MgMoN2 (space group P63/mmc) by r2SCAN meta-GGA => average volume per atom 9.6 Å3/atom; vs expt.: volume 9.68 Å³/atom (298 K, diffraction)
tetragonal Th2O3Se (space group No. 129) by r²SCAN+rVV10 => average volume per atom 16.8 Å3/atom
RbTlTe3 (space group Imm2) by r2SCAN meta-GGA => average volume per atom 37.8 Å3/atom
hexagonal ordered Hg0.5Zn1.5Al (space group No. 194) by r2SCAN meta-GGA => average volume per atom 16.5 Å3/atom